Computed values

HSE06 run on monoclinic SrGe4O9 (C2) finished: average volume per atom = 12.6 Å^3/atom [lab value: SrGe4O9 (P321): volume 12.60 Å³/atom (293 K, diffraction)]
r²SCAN+D3(BJ) run on tetragonal SiO2 (I-42d) finished: average volume per atom = 14.5 Å^3/atom [lab value: SiO2 (P3221): volume 12.56 Å³/atom (diffraction)]
MACE-MPA-0 (machine-learned potential) run on tetragonal HfZrV2Ge2 (I4mm), constrained to the HfZrNb2Ge2 lattice finished: lowest Γ-point phonon frequency excluding acoustic modes (imaginary reported as negative) = 92.32 cm-1
MEAM (force field) run on VPd3 (Pm-3m), +2.4% biaxial strain in the (111) plane (remark: not the ground state) finished: E(ε) − E(0) = 15.95 meV/atom, average in-plane stress (σxx + σyy)/2 (tensile > 0) = 6.807 GPa